First-principles data

We ran r2SCAN+U on tetragonal Ba₂Mn₂O₅ in I4/mmm, No. 139 and found that its calculated VBM–CBM gap is 1.30 eV.
When Ba3Gd2Sc2O9 in R3 is calculated with PBE, the net spin moment is 0.00 μB per atom.
We ran r2SCANh on tetragonal Rb₄WO₅ in I4, No. 79 and found that its calculated VBM–CBM gap is 4.33 eV.
When tetragonal LiHoO₂ in I4₁/amd, No. 141 is calculated with optB86b-vdW, the density is 6.78 g/cc and the energy above the lowest-energy combination of other phases is 22 meV per atom.
When cubic Cs₂TlCrF₆ in Fm3̄m, No. 225 is calculated with r2SCAN+U (remark: the magnetic order is undecided), the max. atomic moment is 2.42 μ_B, the magnetization is 0.18 T and the magnetic energy difference ΔE = E_other − EFM (lowest-energy other order) is -0.3 meV per magnetic atom.
We ran r²SCAN on rhombohedral GdPtCu₃Be in R3m, No. 160 and found that its net spin moment is 0.00 μB per atom.
When tetragonal La₂HfO₂N₂ in I4/mmm, No. 139 is calculated with PBE, the mean atomic volume is 15.8 Å^3/atom.
When tetragonal SrFe₂PdO₅ in P4/mbm, No. 127 is calculated with r²SCAN, the heat of formation is -1.70 eV/atom.
We ran r2SCAN+rVV10 on trigonal CsInSn₂S₆ in P3̄1m, No. 162 and found that its heat of formation is -0.82 eV/atom.
We ran PBE on tetragonal SmIr₄B₄ in P4₂/n, No. 86 and found that its mean atomic volume is 13.0 Å^3/atom.
When rhombohedral CsBiCl₆ in R3̄m, No. 166 is calculated with r²SCAN, the electronic part of the relative permittivity at the r²SCAN level is 3.87.
When orthorhombic perovskite LaCrO₃ is calculated with r2SCAN+U, the mean atomic volume is 11.8 Å^3/atom. In experiments on it, the volume is 11.76 Å³/atom (293 K, diffraction).
We ran HSE06 on orthorhombic LuBS₃ in Pna2₁, No. 33 and found that its calculated VBM–CBM gap is 3.18 eV.
We ran r2SCAN+U on monoclinic Cr₃O₂F₅ in C2/c, No. 15 and found that its mean atomic volume is 10.7 Å^3/atom.
We ran PBE on rhombohedral Li₇Al₃SiAs in R3m, No. 160 and found that its mean atomic volume is 16.2 Å^3/atom.
We ran r²SCAN on Re5MnB2 in Amm2 and found that its density is 17.33 g/cc, its energy above the lowest-energy combination of other phases is 13 meV per atom, its cohesion energy is 6.88 eV/atom and its DOS at EF is 0.48 per eV per atom.
We ran r²SCAN on tetragonal LaWRu₄Ge₃ in I4mm, No. 107 and found that its G is 88.9 GPa.
When tetragonal Ba₂AuTaO₆ in I4/mmm, No. 139 is calculated with r²SCAN, the mean atomic volume is 14.8 Å^3/atom.
When tetragonal LiMnF₄ in I4₁md, No. 109 is calculated with r2SCAN+U, the max. atomic moment is 3.29 μ_B, the magnetization is 0.70 T and the magnetic energy difference ΔE = E_other − EFM (lowest-energy other order) is 3.1 meV per magnetic atom.
We ran r²SCAN on cubic EuPtH₃ in Pm3̄m, No. 221 and found that its mean atomic volume is 10.9 Å^3/atom.
We ran HSE06+D3 on trigonal BaHfI₆ in P312, No. 149 and found that its calculated minimum vertical gap between the valence and conduction bands is 3.06 eV, its density is 5.08 g/cc and its energy above the lowest-energy combination of other phases is 72 meV per atom.
When tetragonal VFeRh in I4mm, No. 107 is calculated with r²SCAN, the max. atomic moment is 2.87 μ_B, the magnetization is 0.00 T and the magnitude of the spin polarisation of the Fermi-level density of states is 0.0 %.
When Na3Ba2NbN4 in C2/c is calculated with r2SCANh, the calculated minimum vertical gap between the valence and conduction bands is 3.22 eV, the density is 4.64 g/cc and the energy above the lowest-energy combination of other phases is 47 meV per atom.
When cubic YCu₄Mn₃O₁₂ in Im3̄, No. 204 is calculated with r²SCAN, the mean atomic volume is 9.7 Å^3/atom.
We ran r2SCAN+rVV10 on tetragonal K₅Cu₃Cl₉ in I4mm, No. 107 and found that its max. atomic moment is 0.40 μ_B, its magnetization is 0.03 T and its magnetic energy difference ΔE = E_other − EFM (lowest-energy other order) is 1 meV per magnetic atom.
When Cl2·2H2O in P21/c is calculated with r2SCAN+D4, the calculated VBM–CBM gap is 3.19 eV.
When BaAgBi in P-6m2 is calculated with r²SCAN, the heat of formation is -0.76 eV/atom.
We ran PBE force theorem, Monte Carlo on rhombohedral Ti₂Co₄SnSi in R3̄m, No. 166 (transition: Curie) and found that its Curie temperature from the magnetic force theorem is 358 K.
We ran r2SCAN+U on Cd3Mn2O5 in C2/m and found that its max. atomic moment is 4.29 μ_B, its magnetization is 0.00 T and its magnetic energy difference ΔE = E_other − EFM (lowest-energy other order) is -16.7 meV per magnetic atom.
We ran PBE on Cr3VO6 in R3 and found that its net spin moment is 0.10 μB per atom.
We ran PBE on orthorhombic Nb₂VAu in Ama2, No. 40 and found that its mean atomic volume is 16.9 Å^3/atom.
When cubic MnCoRuSb in F4̄3m, No. 216 is calculated with r²SCAN, the mean atomic volume is 14.3 Å^3/atom.